Computed values

## Cd2 Cu1 Pd1 (space group Fm-3m)
PBEsol results
cell volume per atom: 16.0 Å3/atom

## Ga1 Li1 S1 Te1 (space group Pna21)
r2SCAN results
cell volume per atom: 24.9 Å3/atom

## Cu1 H3 Na1 (space group I4/mcm)
r2SCAN results
cell volume per atom: 8.3 Å3/atom

## HfBe5 (space group P6/mmm)
r2SCAN results
cell volume per atom: 10.1 Å3/atom

## Cs2HfO3 (space group Cmcm)
r2SCAN results
cell volume per atom: 21.5 Å3/atom

## La1 Pt1 Si1 (space group I41md)
r2SCAN+rVV10 results
cell volume per atom: 22.0 Å3/atom

## SrGa3Si (space group I4mm)
PBE results
cell volume per atom: 21.4 Å3/atom

## Al6 Ga5 (space group I4/mmm)
r2SCAN results
cell volume per atom: 16.7 Å3/atom

## Sn1 Ti2 (space group I4/mmm)
r2SCAN results
cell volume per atom: 19.2 Å3/atom
experiment: Sn1 Ti2 (P63/mmc): volume 17.81 Å³/atom (diffraction)

## Zr3O (space group P-31m)
r2SCAN results
cell volume per atom: 18.1 Å3/atom
experiment: Zr3O (R-3c): volume 17.83 Å³/atom (diffraction)

## Ca1 N2 Sn2 (space group P-3m1)
PBEsol results
cell volume per atom: 17.2 Å3/atom

## Ga4 Ti2 Zr1 (space group I4/mmm)
r2SCAN results
cell volume per atom: 16.5 Å3/atom